formula; space group; case; method; conduction band minimum below the vacuum level [eV]; experiment
hexagonal TiRbPBr2(11-20); P-6m2, hexagonal; t_film = 4.2 Å; PBEsol; 2.91; -
rhombohedral InSe; R3m, rhombohedral; free-standing 2D crystal, 1 ML; r2SCAN+rVV10; 4.23; InSe (layered, R3m): electron affinity 4.45 eV (few layers)